C12H16Cl2CuN4O2 (P-1): theory against experiment

Volume
- calculated, rVV10: 9.775 Å³/atom
- calculated, r²SCAN+rVV10: 9.61 Å³/atom
- calculated, r²SCAN+D3(BJ): 9.713 Å³/atom
- calculated, HSE06+D3(BJ): 9.898 Å³/atom
- expt.: 10.06 Å³/atom (123 K, diffraction)